Simulation summary

r2SCAN predicts that the actinium rhodium silicide AcRh$_2$Si [Cmcm] has a states at the Fermi level of 0.43 per eV per atom.

r2SCAN predicts that the vanadium nickel phosphide V$_2$NiP$_3$ [C2/m] has an electrons per atom (filled shells, V 3d) of 4.0, a band centre from the Fermi level (filled shells, V 3d) of -2.16 eV, an electrons per atom (filled shells, Ni 3d) of 8.8, a band centre from the Fermi level (filled shells, Ni 3d) of -2.66 eV, an electrons per atom (filled shells, P 3p) of 3.7 and a band centre from the Fermi level (filled shells, P 3p) of -4.11 eV.

r2SCAN+rVV10 gives Y$_4$SnTe$_2$Se [P2/m] an interband ε2 (0.5 eV) of 16, an interband ε2 (0.75 eV) of 11, an interband ε2 (1 eV) of 6.9, an interband ε2 (1.25 eV) of 6.2, an interband ε2 (1.5 eV) of 6.3 and an interband ε2 (2 eV) of 7.3.

r2SCAN predicts that the Co-Pt-Bi compound CoPt$_5$Bi [P4/mmm] has a mean Bader charge (Co) of 0.82 e, a mean Bader charge (Pt) of -0.32 e and a mean Bader charge (Bi) of 0.78 e.

r2SCAN+rVV10 gives C$_6$H$_6$Br$_2$O$_3$ [C2/c] a distance to the next valence band of 0.00 eV.

r2SCAN+rVV10 predicts that HgP2 [P-3m1] has an electron mass (in the ab plane) of 0.092 m_e and an electron mass (along c) of 0.35 m_e.

r2SCAN gives the Ti-Al compound Ti$_2$Al [P6$_3$/mmc] a states at the Fermi level of 1.00 per eV per atom.

r2SCAN+U+rVV10 predicts that the cobalt palladium bromide Co$_2$PdBr$_6$ [C2/c] has a volume of 27.1 Å³ per atom.

r2SCAN gives the Ta-Nb-Ru compound TaNb$_2$Ru$_3$ [Pmma] a resistivity times mean free path along worst axis of 57.6 ×10⁻¹⁶ Ω m².

r2SCAN gives the potassium bismuth copper sulfide KBi$_2$CuS$_4$ [Cmc2$_1$] a field gradient Vzz (K) of -0.53 ×10²¹ V/m², a field gradient's asymmetry (K) of 0.23, a quadrupole coupling size (K) of 0.772 MHz, a highest NQR line (K) of 0.389 MHz, a field gradient Vzz (Cu) of 7.91 ×10²¹ V/m² and a field gradient's asymmetry (Cu) of 0.35.

r2SCAN+rVV10 gives NbNi$_2$TeSe$_2$ [P2$_1$/m] a resistivity times mean free path along worst axis of 88.8 ×10⁻¹⁶ Ω m².

r2SCAN gives Cs2RbPbF6 [R-3m] an electrons per atom (filled shells, Pb 6p) of 0.7, a band centre from the valence band top (filled shells, Pb 6p) of -4.14 eV, an electrons per atom (filled shells, F 2p) of 5.7 and a band centre from the valence band top (filled shells, F 2p) of -3.05 eV.

r2SCAN gives the In-Ga-Sn compound In$_2$Ga$_4$Sn$_3$ [C2/m] an elastic constant (C44) of 2.7 GPa, an elastic constant (C55) of 15.1 GPa, an elastic constant (C66) of 16.5 GPa, an elastic constant (C15) of -9.1 GPa, an elastic constant (C25) of -6.2 GPa and an elastic constant (C35) of 8.0 GPa.

r2SCAN+rVV10 predicts that the barium tantalum arsenide Ba$_2$TaAs$_3$ [Cmcm] has a reflectance (450 nm) of 38 %, a reflectance (550 nm) of 35 %, a reflectance (633 nm) of 36 % and a reflectance (650 nm) of 36 %.

r2SCAN gives the La-Pt-Au-Cd compound LaPtAuCd$_2$ [I4mm] a states at the Fermi level per eV per atom of its element (La 5d) of 0.89, a states at the Fermi level per eV per atom of its element (La 4f) of 0.11, a states at the Fermi level per eV per atom of its element (Pt 5d) of 0.19, a states at the Fermi level per eV per atom of its element (Au 5d) of 0.066 and a states at the Fermi level per eV per atom of its element (Cd 4d) of 0.006.

r2SCAN gives the Sr-La-Au compound SrLaAu$_{10}$ [Pmmm] a reflectance (450 nm) of 46 %, a reflectance (550 nm) of 54 %, a reflectance (633 nm) of 65 % and a reflectance (650 nm) of 65 %.

r2SCAN gives the strontium gallium silicide Sr$_3$Ga$_3$Si [C2/m] a wavelength (dip in reflectance) of 470 nm and a reflectance (dip in reflectance) of 45 %.

r2SCAN+U gives KNp2Cl8 [P-1] a formation energy of -2.24 eV per atom.

HSE06 predicts that CH$_4$NaO$_7$P$_2$Sm [P2$_1$/c] (remark: 4f levels left out) has a computed least direct gap of 7.27 eV.

r2SCAN+rVV10 gives uranium nitride bromide [R-3m] a volume of 21.4 Å³ per atom. As measured, UNBr (P4/nmm) has a volume of 20.61 Å³/atom (diffraction).

r2SCAN predicts that BaMg2In3 [Cmcm] has an interband ε2 (3 eV) of 11 and an interband ε2 (5 eV) of 3.0.

r2SCAN gives YPd4As2 [P42/mnm] an elastic constant (C11) of 179 GPa, an elastic constant (C12) of 132 GPa, an elastic constant (C13) of 119 GPa, an elastic constant (C33) of 195 GPa, an elastic constant (C44) of 44.6 GPa and an elastic constant (C66) of 44.5 GPa.

r2SCAN gives the calcium gold phosphide Ca$_8$AuP$_5$ [I-4] a gap slope with pressure of -6.5 meV/GPa, a computed gap slope with log volume of 0.32 eV, a computed least direct gap slope with log volume of 0.09 eV and a hydrostatic bulk modulus of 49.2 GPa.

r2SCAN predicts that MgRhGa [P-62m] has a volume of 16.2 Å³ per atom.